{"formula": "AgAuSn2", "sg": "P4/mmm", "xc": "hybrid DFT (HSE06)", "remark": "without LO-TO splitting", "ω_max(Γ) [1/cm]": 99}
{"formula": "Cd2BiSbO6", "sg": "R-3", "xc": "HISS", "bulk modulus B_0 [GPa]": 164}
{"formula": "niobium dioxyfluoride", "sg": "Imma", "experiment": "NbO2F (alloy, Pm-3m): band gap 3.2 eV", "xc": "HISS", "calculated smallest valence-to-conduction band gap at the same k-point [eV]": 4.209}
{"formula": "LaPd", "sg": "Cmcm", "xc": "DFT-PBEsol", "volume [Å^3/atom]": 24.5}
{"formula": "Rb2KWS4", "sg": "I-42m", "xc": "DFT (r2SCAN)", "remark": "doubtful: the cell and its end members may not have kept one structure", "E_mix (ref. K₃WS₄ and Rb₃WS₄, both I-43m) [meV per atom]": 0.371}
{"formula": "B2 iron monosilicide", "case": "at 9 GPa", "experiment": "FeSi (Pm-3m): bulk modulus 225 GPa (powder, experimental equation of state to 67 GPa)", "xc": "DFT (r2SCAN)", "bulk modulus B_0 [GPa]": 312}
{"formula": "BaCuAs", "sg": "P-6m2", "xc": "PET-OMat-S (machine-learned potential)", "remark": "without LO-TO splitting", "ω_max(Γ) [1/cm]": 167}
{"formula": "Sc₂AlGaN₄", "sg": "C2/m", "case": "-1.2% biaxial strain in the (001) plane", "xc": "DFT (r2SCAN)", "longest N bond length in the first coordination shell [angstrom]": 2.231, "perpendicular strain ε_⊥ along the (001) normal [%]": 1.047}
{"formula": "VInSbF₆", "sg": "P3", "case": "+2% biaxial strain in the (0001) plane, other dimensions held", "xc": "HSE12s", "magnetic moment [Bohr magnetons per atom]": 0.33}
{"formula": "CdMgZnS₃", "sg": "Cc", "xc": "PET-OMAD-S (machine-learned potential)", "transverse acoustic velocity v_T in polycrystalline form [km/s]": 2.375, "Debye temperature Θ_D from the average sound velocity [K]": 283.6}
{"formula": "Al3NP2", "sg": "P3m1", "xc": "SCAN+rVV10", "effective mass of electrons [mₑ]": 0.21}
{"formula": "NaAg3ZrTe4", "sg": "P-43m", "xc": "MACE-MPA-0+D3(BJ) (machine-learned potential)", "lowest zone-centre optic mode frequency (negative when imaginary) [1/cm]": 10.59}
{"formula": "Ti4Fe", "sg": "I4/m", "case": "at 12 GPa", "xc": "DFT (r2SCAN)", "density of electronic states g(E) within roughly 0.2 eV on either side of the Fermi level [states/eV per atom]": 1.114}
{"formula": "TaIr2Ga", "sg": "I4/mmm", "xc": "DFT-PBEsol", "remark": "without LO-TO splitting", "ω_max(Γ) [1/cm]": 206}
{"formula": "HfZrNi₄Cu₆", "sg": "Immm", "xc": "DFT-PBEsol", "longitudinal acoustic velocity (polycrystalline average) [km/s]": 5.439, "transverse acoustic velocity v_T in polycrystalline form [km/s]": 2.853, "Debye temperature Θ_D from the average sound velocity [K]": 405.6}
{"formula": "LuSc₂InN₄", "sg": "I4/mmm", "xc": "DFT (r2SCAN)", "formation energy [eV atom⁻¹]": -1.57}